Crystal, Symmetry, System, expt., Functional, Remark, Result
SrLa2, I4/mmm, -, -, AM05, -, C13 17.79 GPa; C33 39.08 GPa; C44 18.11 GPa; isotropic Poisson ratio (VRH) 0.267; longitudinal wave velocity of the polycrystalline aggregate 2.776 km s⁻¹; polycrystalline transverse sound velocity 1.565 km s⁻¹
Rb2CdFCl3, Immm, "(100) surface, 11.1 Å film", -, HSE12s, -, computed energy gap 4.8 eV
TiMnSb, Pnma, "(100) surface, 13.4 Å film", -, r²SCAN+rVV10, doubtful, work function 3.8 eV
Se3 Sn2 Sr1, Pmc2₁, -, -, DFT (PBEsol), -, B0 40 GPa
(010)-oriented Ga1 In1 P1 Sb1 surface, Cm, 8.5 Å film, -, PBEsol+D3, -, electron affinity 3.8 eV
Cd1 Na1 O2 Rb1, C2/c, -, -, HSE12s, -, computed energy gap 2.8 eV
Cd2 Mg1 S7 Zn4, Cm, "neutral S monovacancy (VS) (site 1 of 7), 28-atom cell, from the pure elements", -, hybrid DFT (HSE06), -, formation energy 4.1 eV
(100)-oriented Al3 Cu8 surface, C2/m, 4.0 Å film, -, vdW-DF3-opt2, doubtful: it includes the strain energy of another functional's geometry, γ_surf 1.9 J/m²
P3 Y2 Zr1, I4/mmm, "neutral Zr self-interstitial (Zrᵢ), 30-atom cell", -, hybrid DFT (HSE06), "doubtful: the average over energy may be far from the value at the Fermi level itself, and can even change the other way", DOS within ~0.4 eV of EF 0.249 states/eV per atom
Mo5 N4 Ti2 V1, Pmm2, "neutral N monovacancy (v_N) (next to 5 Mo and 1 V), 24-atom cell, from the pure elements", -, hybrid DFT (HSE06), doubtful: it includes the strain energy of another functional's geometry, formation energy 1.2 eV
Cu2CdSiSe4, Pmn21, -, -, BLYP, -, computed largest gap near EF 0.445 eV; computed energy separation between the highest filled and lowest empty states 0.445 eV
2H-niobium disulfide, -, "Re substitutional on Nb (ReNb), 25% Re", -, PBEsol+DMFT, -, largest long-lived d-shell local moment in the paramagnetic state 0.245 μB; largest instantaneous d-shell moment m_inst 1.693 μB
Al1 Au2 Hf1, Fm3̄m, "Pt substitutional on Au (PtAu), 1 in 16", -, DFT (r2SCAN), -, a 6.563 Å; mean distance between the dopant and its 8 nearest neighbours 2.782 Å; ΔV_atom/V_atom -0.417 %
Li2NiO2, P-3m1, -, Li2NiO2 (Immm): volume = 9.39 Å³/atom (diffraction), DFT (r2SCAN), -, V/N 8 Å^3/atom
Ag2 Au3 In3, C2/m, -, -, DFT (LDA), -, DOS within ~0.4 eV of EF 0.310 states/eV per atom
Al2 Ba1 Sn6 Sr3 Zn8, Fmm2, -, -, PET-MAD-S 1.6 (machine-learned potential), -, V/N 24 Å^3/atom
Al1 In2 N7 Sc4, Cm, "neutral Sc monovacancy (VSc) (site 4 of 4), 42-atom cell", -, hybrid DFT (HSE06), -, computed largest gap near EF 2.367 eV; computed energy separation between the highest filled and lowest empty states 0.000 eV
Ge3Sb2SeTe5, Cm, "neutral Cu interstitial, 33-atom cell", -, MS1, -, DOS within ~0.4 eV of EF 0.356 states/eV per atom
W4Ni9, R-3m, "(10-11) surface, 11.8 Å film", -, hybrid DFT (HSE06), -, work function 4.6 eV
Ni1 Pb3 Sr1, I4mm, -, -, DFT (PBEsol), -, ΔEf -0.3 eV/atom
NbRu2Al, Fm-3m, "Ag substituting for Al, 12.5% Ag", -, DFT (r2SCAN), -, DOS within ~0.4 eV of EF 0.360 states/eV per atom
Ta2Nb3VN6, P-6m2, "Sn substituting for Nb (site 2 of 2), 1 in 12", -, DFT (PBEsol), -, DOS within ~0.4 eV of EF 0.291 states/eV per atom
As4 Ga2 Sr3, C2/c, "Y substitutional on Sr (YSr) (6-fold site), 1 in 12", -, hybrid DFT (HSE06), -, computed largest gap near EF 1.187 eV; computed energy separation between the highest filled and lowest empty states 0.000 eV
F3 H1 Mg1 Rb2, -, "(100)-oriented slab, about 10 Å thick ({100} on the underlying tetragonal axes), with Cs for the outermost Rb", -, DFT (r2SCAN), -, VBM depth below vacuum 4.3 eV